Calculated properties

Co-Pd-Al compound Co2PdAl3 (No. 123) by r2SCAN+rVV10 -> volume 12.2 Å3/atom
barium scandium nitride Ba2ScN4 (No. 139) by SevenNet-l3i5 (machine-learned potential) -> volume 19.2 Å3/atom
Pd10SeS (P-1) by r2SCAN meta-GGA -> volume 15.1 Å3/atom
Sr2PbC3O9 (No. 5) by r2SCAN meta-GGA -> volume 14.2 Å3/atom
In8Al4P6Sb3As3 (No. 8) by PET-OMat-S (machine-learned potential) -> volume 27.5 Å3/atom
Nb4Ru4C3N (No. 107) by GAM -> volume 12.1 Å3/atom
Ag3PO3 (No. 161) by DFT (PBEsol) -> volume 13.3 Å3/atom
WMo4S4Se6 (Cm) by rVV10 -> volume 20.3 Å3/atom
YPd6Zn5 (Cmmm) by PET-MAD-S 1.6 (machine-learned potential) -> volume 15.2 Å3/atom
Hf4SnC2Se (No. 187) by DFT (PBEsol) -> volume 16.2 Å3/atom
Ga4AlP4Sb (No. 8) by DFT (PBEsol) -> volume 21.6 Å3/atom
PbSbO2I (No. 11) by DFT (PBEsol) -> volume 23.6 Å3/atom
η-Ti3N2 by DFT (PBEsol) -> volume 10.9 Å3/atom
niobium platinum germanide NbPtGe (No. 62) by DFT (PBEsol) -> volume 15.7 Å3/atom
tantalum niobium carbide Ta4NbC5 (No. 87) by SevenNet-l3i5 (machine-learned potential) -> volume 11.3 Å3/atom
titanium telluride Ti5Te4 (No. 87) by DFT (PBEsol) -> volume 20.7 Å3/atom [measured: volume = 21.65 Å³/atom (diffraction)]
AgZn2GaSe4 (Fmm2) by PET-MAD-S 1.6 (machine-learned potential) -> volume 23.8 Å3/atom
Cd4S3Te (No. 160) by r2SCAN meta-GGA -> volume 27.6 Å3/atom
LiLuSeS (No. 1) by PET-MAD-S 1.6 (machine-learned potential) -> volume 20.7 Å3/atom
Ba-Au-Ga compound BaAu3Ga2 (No. 191) by DFT (PBEsol) (remark: doubtful: it relaxed to a cell whose proportions differ from the given one's by over 8%) -> volume 21.0 Å3/atom
Zr2CoNiSi2 (Pmc21) by r2SCAN meta-GGA -> volume 14.7 Å3/atom
cadmium boride CdB2 (No. 191) by SevenNet-0 (machine-learned potential) (remark: doubtful: it relaxed to a cell whose proportions differ from the given one's by over 8%) -> volume 11.1 Å3/atom
Ru-Co-Al compound Ru2CoAl3 (No. 129) by DFT (PBEsol) -> volume 12.6 Å3/atom
BeZn2STe2 (P63mc) by r2SCAN meta-GGA -> volume 23.5 Å3/atom